Q: What does r2SCAN give for the (001) facet of monoclinic La<sub>12</sub>Y<sub>11</sub>InO<sub>24</sub>(O<sub>2</sub>)<sub>12</sub> (space group Cm, no. 8)?
A: The surface energy per unit area is 0.90 J m-2.

Task: estimate the r²SCAN+rVV10 result for the (11-20) facet of rhombohedral ordered Mg<sub>0.5</sub>Hg<sub>0.5</sub>Te (space group R3m, no. 160) (remark: on (11−20), O next to Mg, H to Te).
Answer: dissociative adsorption energy of H<sub>2</sub>O (adjacent fragments) with the functional used in this run -0.77 eV

Q: What does DD-RSH-CAM with spin-orbit coupling give for orthorhombic Ca<sub>2</sub>ZnO<sub>3</sub> (space group Cmc2<sub>1</sub>, no. 36)?
A: The calculated band gap is 5.79 eV.

Task: estimate the r²SCANh result for orthorhombic CaLu<sub>2</sub>ZrN<sub>4</sub> (space group Cmmm, no. 65).
Answer: mean atomic volume 13.3 Å3/atom

Task: estimate the r2SCAN result for tetragonal spinel nickel rhodite.
Answer: mean atomic volume 10.8 Å3/atom

Task: estimate the r²SCAN+rVV10 result for a neutral Te vacancy defect (VTe) in tetragonal MgCd<sub>2</sub>ZnTe<sub>4</sub> (space group I-4, no. 82) (Te-rich).
Answer: defect formation energy 2.94 eV

Q: What does HSE06 give for monoclinic ScVO<sub>4</sub> (scandium vanadate) (space group P2/c, no. 13)?
A: The calculated smallest direct gap is 3.66 eV, the ρ<sub>calc</sub> is 4.34 g cm⁻³ and the E<sub>hull</sub> (compound itself excluded from the hull) is 85 meV atom⁻¹.
Experimentally, ScVO4 (I41/amd) has an optical gap of 3.49 eV (77 K, lowest band of the luminescence excitation spectrum) and a density of 3600 kg/m³.

Task: estimate the r2SCAN result for AgBiCl4 (space group C2/c).
Answer: ε<sub>∞</sub> (r2SCAN) 3.55

Task: estimate the RPBE result for the (100) surface of Sc4AsS3 (space group I4/mmm) (remark: on (100), next to Sc).
Answer: dissociative adsorption barrier of gas-phase H<sub>2</sub> (RPBE) 1.43 eV and transition-state energy E<sub>TS</sub> for dissociative adsorption of H<sub>2</sub> with the RPBE functional 1.43 eV

Task: estimate the r²SCAN+rVV10, calibrated result for CuSn2Sb3 (space group Cc) (element: Sn).
Answer: δ<sub>IS</sub>(¹¹⁹Sn) 2.10 mm/s

Task: estimate the r2SCAN result for the (11-1) facet of monoclinic Ti<sub>3</sub>ON (space group C2/m, no. 12).
Answer: electron work function 3.45 eV

Task: estimate the r2SCAN result for the (123) facet of tetragonal AgCuZnSnTe<sub>4</sub> (space group I-4, no. 82).
Answer: surface energy per unit area 0.37 J m-2

Task: estimate the r2SCAN result for MgSnF6 (space group Fm-3m).
Answer: mean atomic volume 15.3 Å3/atom

Task: estimate the r²SCAN+rVV10 result for ScOs2 (space group Fd-3m).
Answer: crystal elongation from the Wulff construction 1, equilibrium crystal shape (ECS) flatness 1, mean specific surface energy of the Wulff polyhedron 2.914 J m-2, energy of formation for a particle 5 nanometres in size 0.047 eV/atom and equilibrium morphology sphericity 0.98

Task: estimate the r2SCAN result for tetragonal CrAu<sub>4</sub> (space group I4/m, no. 87).
Answer: mean atomic volume 17.1 Å3/atom

Q: What does r2SCAN give for CuBe3S4 (space group I-42m)?
A: The shear elastic modulus is 35 GPa and the E is 94 GPa.

Q: What does r2SCAN give for tetragonal BaLa<sub>2</sub>ZnS<sub>5</sub> (space group I4/mcm, no. 140)?
A: The mean atomic volume is 24.4 Å3/atom.
Measurements on BaLa2ZnS5 (I4/mcm) find a volume of 24.20 Å³/atom (diffraction).

Q: What does r²SCAN+rVV10 give for tetragonal Mg<sub>2</sub>Ag<sub>3</sub> (space group I4/mmm, no. 139)?
A: The net magnetization is 0.00 Bohr magnetons per atom.

Q: What does G0W0 with spin-orbit coupling give for orthorhombic CdGeN<sub>2</sub> (cadmium germanium nitride) (space group Pna2<sub>1</sub>, no. 33)?
A: The calculated band gap is 2.26 eV.

Task: estimate the r²SCAN+rVV10 result for the (111) facet of orthorhombic Li<sub>2</sub>B<sub>2</sub>Se<sub>5</sub> (space group Cmcm, no. 63).
Answer: valence band maximum below the vacuum level 5.61 eV

Q: What does r²SCANh give for triclinic Zn<sub>7</sub>Be<sub>8</sub>IrS<sub>16</sub> (space group P1, no. 1)?
A: The net magnetization is 0.00 Bohr magnetons per atom.

Q: What does r2SCAN give for monoclinic MgMnBi (space group P2<sub>1</sub>/m, no. 11)?
A: The net magnetization is 0.00 Bohr magnetons per atom.

Q: What does r2SCAN give for rhombohedral boron carbide (space group R-3m, no. 166)?
A: The ρ<sub>calc</sub> is 2.49 g cm⁻³, the E<sub>hull</sub> (compound itself excluded from the hull) is 78 meV atom⁻¹ and the E<sub>coh</sub> is 6.52 eV/atom.
In experiments on it, the density is 2.5 g/cm³ (bulk ceramic) and the cohesive energy is 3020 kJ/mol, or 6.26 eV per atom.

Q: What does r2SCAN give for the (110) facet of tetragonal Hf<sub>5</sub>Se<sub>4</sub> (space group I4/m, no. 87)?
A: The surface energy per unit area is 0.66 J m-2.

Task: estimate the r2SCAN result for MnCoP2 (space group Pmn21).
Answer: site magnetic moment (max.) 1.67 μB, saturation magnetic polarisation J<sub>s</sub> 0.00 T, magnitude of the spin polarization at the Fermi level 0.00 % and ferromagnetic stabilization energy relative to the lowest competing magnetic order -24 meV per magnetic atom

Q: What does HSE06 give for orthorhombic Cu<sub>2</sub>ZnIn<sub>2</sub>S<sub>5</sub> (space group C222<sub>1</sub>, no. 20)?
A: The calculated band gap is 1.46 eV.

Q: What does PBEsol give for triclinic Zr<sub>7</sub>N<sub>8</sub> (space group P-1, no. 2)?
A: The formation enthalpy is -1.83 eV/atom.

Task: estimate the r²SCAN+U result for tetragonal Li<sub>24</sub>Mn<sub>3</sub>GeCl<sub>32</sub> (space group I4/mmm, no. 139).
Answer: calculated E<sub>gap</sub> with SO coupling 4.29 eV

Q: What does r2SCAN give for monoclinic WMnP<sub>2</sub> (space group P2<sub>1</sub>/m, no. 11)?
A: The net magnetization is 0.00 Bohr magnetons per atom.

Q: What does r2SCAN give for LiCr2B6 (space group P6/mmm)?
A: The formation enthalpy is -0.36 eV/atom.

Q: What does the study of a molecule's splitting in DFT (r²SCAN, on a path from the gas that only a learned potential relaxed) give for the (100) facet of orthorhombic LuCoC<sub>2</sub> (space group Amm2, no. 38) (remark: on (100))?
A: The E<sub>a</sub>(H<sub>2</sub>(g) dissociative adsorption, r2SCAN) is 0 eV.

Task: estimate the a search for surface states (r²SCAN) result for cubic RhSbSe (space group P2<sub>1</sub>3, no. 198).
Answer: calculated extent of unoccupied surface states into the band gap 0.22 eV, calculated band gap narrowing due to occupied surface states 0.31 eV and calculated part of the energy gap E<sub>g</sub> taken up by surface states 0.53 eV